DFT results

When Pd2Si (P-62m) at ambient pressure is measured, the band gap is 0 eV (a metal, no gap). Within SCAN, palladium silicide (Pd2Si) [P63/mmc, #194] (at 6 GPa) is found to have a computed energy band gap of 0.00 eV.
An ultrathin sheet of VReS4 (vanadium rhenium sulfide) was studied in PBEsol, where its computed E_g^dir equals 1.428 eV.
BaPbTi2O6 (barium lead titanium oxide) [I4mm, #107] was studied in MS2 (remark: doubtful: it includes the strain energy of another functional's geometry), where its ΔE_f equals -2.88 eV per atom.
In experiments on MgO (Fm-3m), the bulk modulus is 164 GPa. periclase (magnesium oxide) was studied in r2SCAN, where its incompressibility equals 171 GPa.